DFT results

* cubic perovskite SrTaO3: PET-OMAD-S (machine-learned potential) (remark: without LO-TO splitting) ω_max(Γ) 643 cm-1
* Zn2SSe (P3m1, #156), ordered P3m1 structure with 38% unlike-atom pairs: PBE+D4 (remark: doubtful: it includes the strain energy of another functional's geometry) total energy with respect to the P63mc-ordered phase 0.136 meV atom⁻¹
* BaZrPb6 (P4/mmm, #123): PET-OMat-S (machine-learned potential) Hill shear modulus 13.49 GPa, Young's modulus (Voigt–Reuss–Hill average) 36.10 GPa, C11 49.69 GPa, C12 28.18 GPa, C13 30.56 GPa, C33 56.18 GPa
* Na2HgO2 (I4/mmm, #139), (001) plane strained biaxially by +2.4%, remaining dimensions unchanged: GGA-PBE elastic strain energy 3.861 meV atom⁻¹, mean in-plane stress (negative in compression) 1.712 GPa
* Ca2NiWO6 (I4/m, #87): mBJ magnetic moment per atom 0.20 μB/atom
* Sn3GeO4 (Cm, #8), pressure: 6 GPa: rev-vdW-DF2 maximum distance from Ge to its first-shell neighbors 1.943 angstrom, ΔV/V_0 -12.82 %
* Sn5Ge3 (Cm), Cm order with 62% unlike pairs: MACE-MPA-0 (machine-learned potential) formation energy from the elements 0.04 eV atom⁻¹
* zirconium(IV) oxide (P4_2/nmc, #137), +1.6% [100] uniaxial strain, lateral dimensions fixed: rigid-ion Morse (force field) (remark: doubtful) elastic strain energy 4.262 meV atom⁻¹, σ_uniaxial (tensile > 0) 7.609 GPa
* ε-iron monosilicide: PET-OMat-S (machine-learned potential) v_L (polycrystal) 7.964 km s⁻¹, shear sound speed (polycrystalline) 4.667 km s⁻¹, Debye temperature from elastic constants 692.9 K; vs expt.: Debye temperature = 690 K (from elastic constants, ultrasonic elastic constants)
* K2BiPb3 (R-3m): revPBE V/N 38.6 Å³/atom
* FeNi4 (C2/m, #12), +1.6% strain applied along the [100] axis: CHGNet 0.3.0 (machine-learned potential) V/N 10.9 Å³/atom
* CdMgSn2O6 (R3, #146), +2.4% biaxial strain parallel to (11-20): PBE+D3 harmonic mean of the directional hole effective masses 2.224 m_0, elastic strain energy 9.215 meV atom⁻¹, mean in-plane stress (negative in compression) 5.007 GPa
* BiInSe3, two-dimensional (2D) nanosheet: DFT-LDA CBM depth below vacuum 5.42 eV
* GaAl3PAs3 (R3m, #160), -2% biaxial strain parallel to (0001): PET-MAD-S 1.6 (machine-learned potential) elastic strain energy 9.039 meV atom⁻¹, mean in-plane stress (negative in compression) -3.373 GPa
* In3As2Sb (P3m1, #156): GGA-PBE mass per unit volume 5.347 g/cm3, mean nearest-neighbour distance 2.708 angstrom, lattice parameter along the a axis 4.484 angstrom, lattice parameter c 10.99 angstrom, mean bond length between the In site and its 4 nearest neighbours 2.748 angstrom
* MgHgS10 (C2/m, #12): PBE0@PBE theoretical minimum direct band gap 1.633 eV